MACE-MPA-0+D3(BJ) (machine-learned potential) run on monoclinic Hf₂TiS₄Se₂ [Cm] finished: volume = 21 Å³ per atom
MACE-MPA-0 (machine-learned potential) run on orthorhombic Ni₁₀Au₂In₃Bi [Pmmm] finished: volume = 14 Å³ per atom
HSE06+D3(BJ) run on triclinic C₁₄H₁₆Cu₂N₈S₄ [P1̄], P = 1 GPa finished: volume = 10 Å³ per atom [observed: C14H16Cu2N8S4 (P-1) at ambient pressure: volume = 11.05 Å³/atom (100 K, diffraction)]
MACE-MPA-0 (machine-learned potential) run on cubic U₃Si finished: volume = 19 Å³ per atom [observed: volume = 20.52 Å³/atom (diffraction)]
CHGNet 0.3.0 (machine-learned potential) run on trigonal Ba₃FeTa₂O₉ [P3̄m1], biaxial ε∥ = -1.5%, (0001) plane finished: volume = 14 Å³ per atom
LDA run on tetragonal Ba₂Zr₂S₅ [P4/mmm] finished: volume = 24 Å³ per atom
SevenNet-l3i5 (machine-learned potential) run on orthorhombic Rh₃Pt₄ [Immm] finished: volume = 15 Å³ per atom
PET-MAD-S 1.6 (machine-learned potential) run on orthorhombic Na₂HgSnS₂Te₂ [Fmm2], +1% axial strain in the [001] direction finished: volume = 33 Å³ per atom